orthorhombic TmZn3 (Pnma, orthorhombic) / r2SCAN, for the best-conducting or the mean polarisation (remark: above a zero of ε1 at 0.88 eV that is too damped to count) / energy of the lowest plasmon for the best-conducting or the mean polarisation: 13.76 eV
wurtz-kesterite Li2ZnSnS4 / strained cells' levels (r2SCAN, without spin-orbit coupling) / electrons' deformation potential: 1.4 eV
wulfenite (PbMoO4) (I4_1/a, tetragonal) / Boltzmann equation in the hybrid HSE06 / share of the lattice thermal conductivity that is tunnelling between modes at 300 K by the Boltzmann equation in HSE06: 40.52 % / ratio of the best direction's lattice thermal conductivity to the worst's at 300 K by the Boltzmann equation in HSE06: 1.14 / lattice thermal conductivity in its worst direction at 300 K by the Boltzmann equation in HSE06: 0.80 W/(m K) / mean width of the phonons, as a share of their frequency, at 300 K by the Boltzmann equation in HSE06: 7.95 % / mean lattice thermal conductivity in HSE06 at 300 K: 0.881 W/(m K); vs experiment: thermal conductivity = 1.5 W/(m K) (same along a and c)
ScAl2B6 (P6/mmm) / r²SCAN / mean absorption of a small sphere in water from 700 to 1350 nm: 6.8 μm² per μm³ / mean absorption of a small sphere in water from 400 to 700 nm: 22.1 μm² per μm³
trigonal MgZn4O5 (P3m1, trigonal) / r²SCAN / energy of formation: -1.88 eV/atom
monoclinic Tm3NiSi3 (C2/m, monoclinic) / r²SCAN / ratio of the second-greatest to the greatest of the three principal plasma energies: 0.79 / share of sunlight that a flat surface absorbs: 51 % / transmittance of daylight through a film 10 nm thick: 30.6 % / plasmonic quality −ε1/ε2 at 555 nm: 0.00 / reflectance at 555 nm: 43 % / contrast of the reflectance between polarisations at 555 nm: 0 points
monoclinic SrCa3O4 (C2/m, monoclinic), temperature: 300, grain: 20, mass of: Sr, mass: 54.9 / Boltzmann equation in r2SCAN+U, with Sr's mass set to 54.9 / mean lattice thermal conductivity in grains of 20 nm at 300 K by the Boltzmann equation in r2SCAN+U, with one element's mass changed: 4.81 W/(m K)
(110)-oriented orthorhombic Mg3ZnO4 surface (Pmn2_1, orthorhombic) / r2SCAN+rVV10 / surface energy: 1.58 J/m2
Sn2Te3 (Pnma) / HSE06 / calculated least direct gap: 0.34 eV
tetragonal TaMnPd6 (P4/mmm, tetragonal) / r²SCAN / largest atomic moment: 4.23 μB / magnetisation: 0.00 T / size of the spin polarisation at Fermi level: 0.00 % / lead of parallel spins over the best other order: -29 meV per magnetic atom
monoclinic La3CuO6 (P2/m, monoclinic) / r2SCAN's bands fitted to HSE06's (with spin-orbit coupling) / band gap of the bands used, in HSE06 with spin-orbit coupling: 2.28 eV
hexagonal SrYSi4N7 (P6_3mc, hexagonal) / r²SCAN / volume: 11.8 Å³/atom; vs experiment: volume = 11.57 Å³/atom (diffraction)